Computed values

We ran DFT (PBEsol) on LiNO₃ (lithium nitrate) in R-3c, No. 167 (ε_biax = +0.8% in the (0001) plane) (remark: without LO-TO splitting) and found that its highest Γ-point phonon frequency is 1407 cm^-1. In the lab, unstrained LiNO3 (R-3c) shows a highest zone-centre phonon of 1385 cm⁻¹ (single crystal, polarized Raman spectroscopy).

We ran PET-OMAD-S (machine-learned potential) on Al₂PN in P-4m2, No. 115 (remark: without LO-TO splitting) and found that its highest Γ-point phonon frequency is 533 cm^-1.

We ran rigid-ion Morse (force field) on Cu₂O (dicopper oxide) in Pn-3m, No. 224 (+1.5% axial strain along [001] at fixed cross-section) and found that its lowest ω_opt(Γ) (< 0 if imaginary) is 25.29 cm^-1.

We ran r2SCAN meta-GGA on A15 V₃Au and found that its mean atomic volume is 14.2 Å3/atom. In the lab, V3Au (Pm-3m) shows a volume of 15.57 Å³/atom (diffraction).

When ordered Ta₀.₅Nb₀.₅Ge in P-6m2, No. 187 is calculated with rSCAN, the N(E) within ~0.2 eV of EF is 0.859 states/eV per atom and the mean carrier speed at the Fermi energy is 3.857 10⁵ m/s.

When SrHgO₂ in R-3m, No. 166 (ε_biax = +0.75% in the (0001) plane) is calculated with MACE-MPA-0 (machine-learned potential), the mean atomic volume is 21.5 Å3/atom. In experiments on unstrained SrHgO2 (P3221), the volume is 20.14 Å³/atom (diffraction).

When cubic zirconium mononitride (ε_biax = +2.4% in the (001) plane) is calculated with r2SCAN meta-GGA, the ρ(300 K) is 18.3 μΩ cm. Measurements on unstrained ZrN (NaCl type, Fm-3m) find a resistivity of 13.6 μΩ cm (298 K).

When wurtzite zinc telluride in P6₃mc, No. 186 (+1.6% uniaxial strain parallel to [0001]) is calculated with DFT (PBEsol), the cell parameter a is 4.255 Å, the c-axis length is 7.141 Å, the calculated density is 5.725 g/cm^3, the average distance from each atom to its closest neighbor is 2.625 Å, the shortest Zn–X distance (X in the first shell) is 2.625 Å and the distance from zinc to the furthest atom in its first coordination sphere is 2.646 Å. Experimentally, unstrained ZnTe (hexagonal high-temperature form, P63mc) has a = 4.31, c = 7.09 Å (high-temperature form, above 430 C). Experimentally, unstrained ZnTe (zinc blende, F-43m) has a density of 5.54 g/cm³.

We ran DFT (PBEsol) on GeSi₅ in I-4m2, No. 119 and found that its mean atomic volume is 20.4 Å3/atom.

When B2 MgAg in Pm-3m, No. 221 is calculated with TPSS, the N(E) within ~0.4 eV of EF is 0.288 states/eV per atom.

When Mo₂RhAl₅ in P4/mmm, No. 123 is calculated with DFT (PBE), the calculated electronic band gap is 0.00 eV.

We ran r2SCAN meta-GGA on TiWAl₆ in P4/mmm, No. 123 (remark: without LO-TO splitting) and found that its highest Γ-point phonon frequency is 382 cm^-1.

We ran DFT-LDA on La₂Se₃ (lanthanum sesquiselenide) in P-3m1, No. 164 and found that its mean atomic volume is 28.1 Å3/atom.

We ran DFT-LDA on BH₃ (boron trihydride) in Pm-3m, No. 221 and found that its mean atomic volume is 5.6 Å3/atom. In the lab, BH3 (P21/c) shows a volume of 9.92 Å³/atom (diffraction).

When AlBN₂ in P-4m2, No. 115 (ε_biax = +4.5% in the (001) plane) is calculated with PET-MAD-S 1.6 (machine-learned potential), the mean atomic volume is 8.5 Å3/atom.

We ran DFT-LDA on ordered Sc₀.₅Ga₀.₅N in R-3m, No. 166 (at a pressure of 4 GPa) and found that its conduction-band effective mass is 0.49 m_e.